Computed values

With HSEsol, we obtain for a sheet of Mo₃WSe₈ (remark: doubtful: the gap is so narrow that the bands may be crossed or inverted) a calculated minimum direct energy gap of 0.071 eV. As measured, AlSb (F-43m) has a smallest direct gap of 2.32 eV (zincblende, 77 K, optical). With PBE+D3, we obtain for zinc-blende AlSb a calculated minimum direct energy gap of 1.426 eV. With r²SCAN0, we obtain for LaSO [#64] ([100] axis strained by +1.5%, remaining dimensions unchanged) a calculated minimum direct energy gap of 4.036 eV. With DFT-PBE, we obtain for CaSc2ZrO6 [P21/c] a calculated minimum direct energy gap of 3.319 eV. With HSE06@PBE, we obtain for Na₂SeO [#187] a calculated minimum direct energy gap of 1.333 eV. Calculations on a sheet of Hf₄SSe₇ with DFT-HSE06 yield a calculated minimum direct energy gap of 1.405 eV. With PBE0, we obtain for LiSbTi₂S₆ [#146] (under uniaxial strain of -0.75% in the [0001] direction) a calculated minimum direct energy gap of 1.892 eV. With HSE06@PBE, we obtain for Hf₃ZrO₈ [#25] (at 6 GPa) a calculated minimum direct energy gap of 6.537 eV. Experiment gives Al2O3 (α, R-3c) a band gap of 8.7 eV (single crystal). Calculations on bixbyite-type Al₂O₃ with HSE06@PBE yield a calculated minimum direct energy gap of 7.361 eV. When Se (P3221) at ambient pressure is measured, the smallest direct gap is 1.95 eV (at an unstated temperature). With PBE+D3(BJ), we obtain for trigonal Se [#154] (at 4 GPa) (remark: doubtful: the gap is so narrow that the bands may be crossed or inverted) a calculated minimum direct energy gap of 0.138 eV. With LAK, we obtain for wurtzite SiGe (biaxially strained by +2.4% in the (112̄0) plane) a calculated minimum direct energy gap of 0.943 eV. With HSE06@PBE, we obtain for NaBiO2 [C2/c] (+0.75% uniaxial strain along [001]) a calculated minimum direct energy gap of 1.938 eV. Calculations on In2AlN3 [P3m1] with DFT-PBEsol yield a calculated minimum direct energy gap of 0.178 eV. Experiment gives BN (hexagonal (h-BN), P63/mmc) a smallest direct gap of 6.45 eV (film, doped, 300 K, photocurrent excitation spectroscopy). Calculations on h-BN [P63/mmc] (+2.4% biaxial strain in the (0001) plane, other dimensions held) with GW (G0W0@PBE) yield a calculated minimum direct energy gap of 4.905 eV. Calculations on Pb₂HfSnO₆ [#123] with HSE06@PBE yield a calculated minimum direct energy gap of 3.586 eV. Experimentally, unstrained BaTiO3 (P4mm) has a smallest direct gap of 3.05 eV (298 K, optical absorption). Calculations on orthorhombic perovskite BaTiO₃ (biaxially strained by -0.8% in the (001) plane) with DFT-HSE06 yield a calculated minimum direct energy gap of 3.818 eV. Calculations on InGaPAs [Pmm2] (+0.75% biaxial strain in the (001) plane) with DFT-HSE06 yield a calculated minimum direct energy gap of 0.859 eV. Experiment gives PbSnO3 (Fd-3m) a band gap of 2.8 eV (powder, UV-vis diffuse reflectance). With r²SCANh, we obtain for PbSnO₃ [#99] a calculated minimum direct energy gap of 3.501 eV. With GW (G0W0@PBE), we obtain for cubic perovskite RbPbBr₃ (at 6 GPa) a calculated minimum direct energy gap of 1.585 eV. Calculations on HgCd₃S₃Se [#156] (lattice parameters set to HgZn₃S₃Se values) with PBE0@PBE yield a calculated minimum direct energy gap of 2.283 eV. Calculations on Sc₂InAlO₆ [#146] with DFT (LDA) yield a calculated minimum direct energy gap of 3.754 eV. Calculations on Ge₂BiSc₃Te₈ [#6] with DFT-HSE06 yield a calculated minimum direct energy gap of 0.723 eV. As measured, MgO (Fm-3m) has a band gap of 7.8 eV (direct). Calculations on wurtzite MgO with DFT-PBE yield a calculated minimum direct energy gap of 3.499 eV. Calculations on MgS [#156] (biaxially strained by +2% in the (0001) plane) with DFT-PBE yield a calculated minimum direct energy gap of 3.109 eV.